crystal	space group	functional	volume [Å³/atom]	measured
Cu₂O₈Sr₅	#139	r²SCAN+rVV10	14	-
orthorhombic PdS2	Pbca	rev-vdW-DF2	19	volume = 18.99 Å³/atom (diffraction)
BiN₂₇Sc₁₈Y₈	#164	r²SCANh	12	-
beta-Mn-type Al₂CMo₃	-	GGA-PBEsol	13	-
Na2CaSnS4	I-4	r²SCAN	29	-
Cu₈Ni₄Sr	#139	r²SCAN	13	-
BaPd2Ga	Pmmn	r²SCAN+rVV10	23	-
CdGa₂₄N₂₄O₂₄Zn₂₃	#8	r²SCAN	12	-